First-principles data

HgMg3Se2Te2 (R3m, #160) by DFT (LDA) (remark: doubtful: it includes the strain energy of another functional's geometry) → formation energy from the elements -0.81 eV/atom
C4H10Br2CuN10 (P-1, #2) by DFT (LDA) (remark: doubtful) → hole eff. mass (directional harmonic avg.) 5.933 m₀
Al6P4SbAs (C222, #21) by DFT (PBEsol) (remark: doubtful) → ⟨ε_∞⟩ 9.254, direction-averaged n(0) 3.042
MgCd (R-3m, #166) by DFT (LDA) → cell volume per atom 20.4 Å³ per atom [observed: MgCd (Pmma): volume 21.31 Å³/atom (diffraction)]
C18H12N6NiS4 (P-1), at 1 GPa by rVV10 → calculated VBM–CBM gap 0.91 eV
U2Cu4Bi5 (I4/mmm) by r2SCAN+SOC (remark: not the ground state) → average DOS within approximately ±0.4 eV of the Fermi level 0.613 states/eV per atom, maximum spin magnetic moment on a single atom 2.416 Bohr magnetons, magnitude of the largest atomic orbital magnetic moment 1.944 Bohr magnetons
K2NaGeOF5 (I4mm, #107) by GW (G₀W₀@r2SCAN) → calculated lowest direct band-gap energy E_dir 7.286 eV
hexagonal-diamond Ge (P63/mmc), +4.5% biaxial strain in the (11-20) plane by DFT (PBEsol) → cell volume per atom 24.5 Å³ per atom [observed: unstrained Ge (Fd-3m): volume 22.63 Å³/atom (diffraction)]
calcium tetraborate (CaB4O7) (Cmcm, #63), +3.6% biaxial strain parallel to (001), zero out-of-plane strain by DFT (r2SCAN) → strain-induced change in total energy 27.50 meV per atom, average of the two in-plane principal stresses (tension taken as positive) 12.80 GPa
ZrNb2MoB4 (R-3m) by DFT (r2SCAN) → calculated density 6.946 g/cc, ⟨d_NN⟩ 2.298 Å, a-axis lattice constant 3.274 Å, lattice parameter c 32.16 Å, average B-site bond length (6 nearest neighbors) 2.318 Å
Si2Ge3C (Cm, #8) by AM05 (remark: doubtful: it includes the strain energy of another functional's geometry) → formation energy from the elements 0.23 eV/atom
SrVNiAs2 (I-4m2, #119) by DFT (LDA) → average DOS within approximately ±0.2 eV of the Fermi level 0.541 states/eV per atom, spin polarisation in the vicinity of the Fermi level 55.74 %, maximum spin magnetic moment on a single atom 0.884 Bohr magnetons